Computed values

According to r²SCAN, a neutral V_Br center in GeBrI in P3m1, no. 156 (pure-element reservoirs, 27-atom supercell) (remark: doubtful: it includes the strain energy of another functional's geometry) has an E_form of 2.66 eV. At the r²SCAN level, a neutral V_H center in fluorite-type LuH₂ in Fm3̄m, no. 225 (periodic cell with 24 atoms) shows an average outward breathing displacement of the defect's nearest neighbours of -0.001 Å and a maximum host-atom displacement Δr_max of 0.023 Å. At the HSE level, PbGeO3 in R-3c shows a calculated maximum gap around the Fermi energy of 0.916 eV and a calculated E_LUMO − E_HOMO of 0.916 eV. Experiment gives PbGeO3 (phase not stated) an optical gap of 3.94 eV (powder, nanostructure, flower-like microstructures of nanorods 100-300 nm wide, optical absorption edge). According to r²SCAN, a Bi_Si center (next to 4 Mo, 2 Si and 4 W) in W₂Mo₃Si₃ in Ibam, no. 72 (16.7% Bi substitution) has a cell parameter a of 9.841 Å, a b of 9.783 Å, a cell parameter along the c axis of 5.036 Å, a mean distance between the dopant and its 10 nearest neighbours of 2.719 Å and a change in cell volume per atom of 6.516 %. According to GGA-PBEsol, RuPt₃ in Pm3̄m, no. 221 has an E_form of 0.06 eV atom⁻¹. At the GGA-PBEsol level, the (11-20) surface of Ga3AsSb2 in P3m1 (6.3 Å film) shows an electron affinity (EA) of 4.73 eV. According to GGA-PBEsol, a (110) slab of NaCl-type AgCl (3.8-Å-thick slab) has an electron affinity (EA) of 4.34 eV. In experiments on AgCl (Fm-3m), the electron affinity is 3 eV. According to GGA-PBE, Pt₃Sn in R3̄m, no. 166 has a mean density of states in a window of roughly ±0.4 eV centred on EF of 0.309 states/eV per atom. At the PBE0 level, NaLaTi2O6 in I-42m shows a calculated maximum gap around the Fermi energy of 4.295 eV and a calculated E_LUMO − E_HOMO of 4.295 eV. According to GGA-PBEsol, SnPbSi2S6 in R3 (remark: doubtful: the cell and its end members may not have kept one structure) has a formation energy referenced to the R3c phases of PbSiS₃ and SnSiS₃ of 0.853 meV/atom. According to GGA-PBEsol, a neutral C vacancy (next to 3 Si and 1 Ti) in TiSiC2 in R3m (under -1% of biaxial strain in the (0001) plane (on the ordered crystal's own axes), 64-atom cell, from the pure elements) (remark: doubtful) has an E_form of 2.08 eV. According to RPBE+D3, anhydrite-type NaO₄Cl has a V/N of 14.3 Å³ per atom. Experimentally, NaO4Cl (Cmcm) has a volume of 13.58 Å³/atom (diffraction). At the AM05 level, Ti3ZrO8 in Amm2 shows a V/N of 11.2 Å³ per atom. According to PBE+D3(BJ), a sheet of Bi2Sb2Se3Te3 in Pm (2 layers) has an average distance from each atom to its closest neighbor of 2.908 Å, a thickness excluding van der Waals radii of 17.54 Å and a mean interlayer d-spacing of 9.890 Å. According to r²SCAN, a (001) slab of TiV₃O₈ in Immm, no. 71 (9.8-Å-thick slab) has a calculated electronic band gap of 0.00 eV. According to GGA-PBEsol, the (100) surface of Ga2InAsSb2 in I-4m2 (5.5 Å film) has a WF of 4.39 eV.